DFT results

## NScTi (space group P-6m2)
HSE06 hybrid DFT results
lowest optical-branch frequency at the BZ center (negative for an imaginary mode): 101.7 1/cm

## F6LaSc (space group Fm-3m), on the lattice of LaGaF6
r2SCAN meta-GGA results
computed smallest valence-to-conduction band gap at the same k-point: 8.200 eV

## GeTi3 (space group Pm-3n)
r2SCAN meta-GGA results
electronic density of states near the Fermi level (within about 0.2 eV): 1.429 states/eV per atom

## ordered Mg0.4Cd0.6S0.2Te0.8 (space group R3m)
r2SCAN meta-GGA results
volume: 32.4 Å³ per atom

## In2O3 (space group P63/mmc)
DFT (PBEsol) results
volume: 13.5 Å³ per atom
lab value: In2O3 (R-3c): volume = 12.61 Å³/atom (diffraction)

## Mg2CuAlSe4 (space group I-42m), -3% biaxial strain in the (100) plane
PET-OMAD-S (machine-learned potential) results
volume: 23.1 Å³ per atom

## NiPtSi (space group P42/mmc)
DFT (PBEsol) results
room-temperature resistivity: 7.7 uOhm cm
lab value: NiPtSi (P-62m): resistivity = 273 μΩ cm (polycrystal, 300 K, four-probe)

## LaScSe2 (space group P4/mmm)
r2SCAN meta-GGA results
volume: 25.1 Å³ per atom

## Pt2SiTi3 (space group P4/mmm)
HSEsol results
remark: without LO-TO splitting
ω_max(Γ): 374 1/cm

## PbCd5S6 (space group R3)
PET-OMAD-S (machine-learned potential) results
volume: 26.1 Å³ per atom

## Pb4Te2Br3Cl (space group Cm)
rVV10 results
harmonic mean of the directional hole effective masses: 0.692 m_e
G_VRH: 11.31 GPa
Young's modulus (Voigt–Reuss–Hill average): 29.29 GPa
highest Gamma-point phonon wavenumber of the calculated cell: 149.1 1/cm
excess enthalpy over a mechanical mixture of R-3m Pb2TeBr2 and R-3m Pb2TeCl2: 1.566 meV atom⁻¹
Hill-averaged Poisson ratio: 0.295

## CaNi4O8 (space group R-3m), -1.5% uniaxial strain along [0001], other dimensions held
HSE06 hybrid DFT results
computed band gap E_g: 1.60 eV

## TiW (space group P42/mmc)
DFT (PBEsol) results
electronic density of states near the Fermi level (within about 0.2 eV): 1.076 states/eV per atom

## SrNiSO6 (space group P312)
DFT-LDA results
computed band gap E_g: 1.20 eV

## HgKRbTe (space group F-43m)
WC results
remark: without LO-TO splitting
ω_max(Γ): 102 1/cm

## A15 trichromium silicide, -1% biaxial strain in the (111) plane
HSE06 hybrid DFT results
electronic density of states near the Fermi level (within about 0.2 eV): 0.495 states/eV per atom
total energy per atom referenced to zero strain: 3.762 meV atom⁻¹
⟨σ_∥⟩ (tension positive): -5.624 GPa